Computed values

When ZrSi2C2Sn (P3m1) is calculated with rev-vdW-DF2 (remark: doubtful: it includes the strain energy of another functional's geometry), the enthalpy of formation is 0.35 eV/atom.
When InScO₃ (indium scandium oxide) (C2/m) is calculated with PBEsol, the enthalpy of formation is -2.58 eV/atom.
We ran PBEsol on intermetallic AgSn₂ (I4/mmm) and found that its enthalpy of formation is 0.00 eV/atom.
We ran SevenNet-0 (machine-learned potential) on ordered CdTe₀.₇₅Se₀.₂₅ (Pm-3m) and found that its enthalpy of formation is -0.34 eV/atom.
When intermetallic Ti₃CuAl₂ (P2/m) is calculated with PET-OMat-S (machine-learned potential), the enthalpy of formation is -0.29 eV/atom.
We ran PBE+U on Rb₂Sc₂Cr₂O₇ (rubidium scandium chromium oxide) (P-3m1) and found that its enthalpy of formation is -2.33 eV/atom.
We ran PBEsol on Hg₅SSe₂Te₂ (R3m) and found that its enthalpy of formation is -0.16 eV/atom.
When RhMnS₄ (rhodium manganese sulfide) (P2₁/c) is calculated with WC (remark: doubtful: it includes the strain energy of another functional's geometry), the enthalpy of formation is -0.68 eV/atom.
We ran PBE on intermetallic Co₂Cu₂InGa (P-6m2) and found that its enthalpy of formation is 0.12 eV/atom.
We ran PET-OMat-S (machine-learned potential) on intermetallic NiPd (C2/m) and found that its enthalpy of formation is 0.02 eV/atom.
When Ti2PdZn (P4/mmm) is calculated with PBEsol, the enthalpy of formation is -0.35 eV/atom.
When intermetallic TiNb₄Ru₅ (P4/mmm) is calculated with rSCAN (remark: doubtful: it includes the strain energy of another functional's geometry), the enthalpy of formation is -0.36 eV/atom.
When TaW₃Se₅Te₃ (Pm) is calculated with r2SCAN (remark: doubtful: it includes the strain energy of another functional's geometry), the enthalpy of formation is -0.45 eV/atom.
We ran r2SCAN on rutile GeO2 (P42/mnm) (remark: doubtful: it includes the strain energy of another functional's geometry) and found that its enthalpy of formation is -1.81 eV/atom. As measured, it has a formation enthalpy of -580.1 kJ/mol (298.15 K).
We ran PET-MAD-S 1.6+D3(BJ) (machine-learned potential) on calcium difluoride (P4₂/mnm) and found that its enthalpy of formation is -4.21 eV/atom. In the lab, CaF2 (fluorite, Fm-3m) shows a formation enthalpy of -1228 kJ/mol (298.15 K).
We ran PBE on molybdenum monocarbide (P6₃/mmc) and found that its enthalpy of formation is -0.02 eV/atom. In experiments on MoC (phase not stated), the formation enthalpy is -2 kcal/mol (298 K).
We ran PW91 on ordered Sn₀.₅Ge₀.₂₅Si₀.₂₅ (Pmm2) (remark: doubtful: it includes the strain energy of another functional's geometry) and found that its enthalpy of formation is 0.12 eV/atom.
When rock-salt InAs (Fm-3m) is calculated with PET-MAD-S 1.6 (machine-learned potential), the enthalpy of formation is -0.14 eV/atom. Measurements on InAs (F-43m) find a formation enthalpy of -58.6 kJ/mol (298 K).
When GeHf₃O₈ (R3m) is calculated with PBE (remark: doubtful: it includes the strain energy of another functional's geometry), the enthalpy of formation is -2.76 eV/atom.
We ran PBE on KIrIn (F-43m) and found that its enthalpy of formation is 0.59 eV/atom.
We ran PBE on intermetallic Re₆IrPd (P-6m2) and found that its enthalpy of formation is -0.14 eV/atom.
When intermetallic YMoPt₂ (Amm2) is calculated with PBEsol, the enthalpy of formation is -0.45 eV/atom.
We ran LAK on ordered Ta₀.₅Nb₀.₅N (P-6m2) (remark: doubtful: it includes the strain energy of another functional's geometry) and found that its enthalpy of formation is -1.12 eV/atom.
We ran PBEsol on iron palladium (R-3m) and found that its enthalpy of formation is 0.05 eV/atom.